Computed values

Q: What does r²SCAN+rVV10 give for PtSi2O4 in P21/c?
A: The mean electron mass is 0.67 electron masses.

Q: What does PET-OMAD-S (machine-learned potential) give for Al<sub>2</sub>InP<sub>2</sub>Sb in #44?
A: The volume is 24.5 Å³ per atom.

Task: estimate the GFN1-xTB (tight binding) result for ordered W<sub>0.75</sub>Mo<sub>0.25</sub>S<sub>2</sub> in #44 (at 8 GPa).
Answer: computed band gap 1.35 eV
In experiments on W0.75Mo0.25S2 (alloy, P63/mmc), the band gap is 2.27 eV (1 layer, 300 K, scanning tunnelling spectroscopy).

Q: What does GLLB-SC give for Ga<sub>2</sub>TeSe<sub>2</sub> in #1 (+2.4% biaxial strain parallel to (001))?
A: The hole mass (harmonic mean over directions) is 0.402 m_e.